First-principles data

DFT-PBEsol run on Ag2PdSn (P3m1) finished: DOS near EF (about ±0.2 eV) = 0.317 states/eV per atom
DFT-r2SCAN run on Ru (Fm-3m) finished: DOS near EF (about ±0.2 eV) = 1.038 states/eV per atom, avg. Fermi velocity vF = 7.076 10⁵ m/s, shear modulus (VRH average) = 201.2 GPa, polycrystalline Young's modulus (Hill) = 502.8 GPa, second-order elastic constant C11 = 510.6 GPa, second-order elastic constant C12 = 246.1 GPa [expt.: Ru (P63/mmc): shear modulus 176 GPa, Young's modulus 475.8 GPa (single crystal, Hill average of measured single-crystal constants)]
DFT-PBEsol run on Zr2Nb3N5 (R-3m, no. 166) (remark: doubtful) finished: DOS near EF (about ±0.2 eV) = 0.463 states/eV per atom
rev-vdW-DF2 run on Si5C3 (Pm), -1% uniaxial strain along [100] finished: DOS near EF (about ±0.2 eV) = 0.124 states/eV per atom, ΔE vs. the undeformed cell = 1.211 meV per atom, applied uniaxial stress (σ > 0 for tension) = -3.053 GPa
LDA (VWN) run on 3C-metallic silver finished: DOS near EF (about ±0.2 eV) = 0.276 states/eV per atom, avg. Fermi velocity vF = 13.87 10⁵ m/s
DFT-PBE run on CdNi3O4 (Pm-3m), +0.5% uniaxial strain along [111] finished: DOS near EF (about ±0.2 eV) = 0.222 states/eV per atom
DFT-r2SCAN run on Li2PtGa (F-43m, no. 216) finished: DOS near EF (about ±0.2 eV) = 0.323 states/eV per atom, avg. Fermi velocity vF = 9.030 10⁵ m/s
DFT-PBE run on ordered Hf0.25Zr0.75C (Pm-3m, no. 221), (110) biaxial strain, ε = -2.4% finished: DOS near EF (about ±0.2 eV) = 0.142 states/eV per atom
DFT-PBE run on Hf2VRh (P4/mmm) finished: DOS near EF (about ±0.2 eV) = 1.038 states/eV per atom, avg. Fermi velocity vF = 3.232 10⁵ m/s
DFT (LDA) run on 1T-titanium(IV) selenide, (0001) biaxial strain, ε = +0.5% finished: DOS near EF (about ±0.2 eV) = 0.324 states/eV per atom, avg. Fermi velocity vF = 4.160 10⁵ m/s
PW91 run on CaHfH6 (R-3m, no. 166) finished: DOS near EF (about ±0.2 eV) = 0.055 states/eV per atom
DFT (LDA) run on PbFe2SnO6 (P4/mmm, no. 123) finished: DOS near EF (about ±0.2 eV) = 0.527 states/eV per atom, electron spin polarization in an energy window around EF = -21.52 %, largest on-site spin moment = 2.010 μ_B
revTPSS run on VMoN2 (P4/mmm, no. 123), external pressure of 3 GPa finished: DOS near EF (about ±0.2 eV) = 0.739 states/eV per atom, electron spin polarization in an energy window around EF = 13.66 %
DFT-r2SCAN run on In3GaN2As2 (P3m1, no. 156) finished: DOS near EF (about ±0.2 eV) = 0.088 states/eV per atom
WC run on face-centered cubic cobalt metal, uniaxial strain ∥ [111]: +1.5% finished: DOS near EF (about ±0.2 eV) = 1.127 states/eV per atom, avg. Fermi velocity vF = 3.847 10⁵ m/s, electron spin polarization in an energy window around EF = -73.57 %, largest on-site spin moment = 1.736 μ_B, ΔE vs. the undeformed cell = 2.714 meV per atom, applied uniaxial stress (σ > 0 for tension) = 5.989 GPa [expt.: Co (cubic close-packed (fcc), nanocrystalline, Fm-3m): ordered moment 1.8 μB (film, 21.6 nm, for Co, 300 K, SQUID magnetometry)]
DFT-PBE run on ThCr2Si2-type KNi2Se2, external pressure of 3 GPa finished: DOS near EF (about ±0.2 eV) = 1.092 states/eV per atom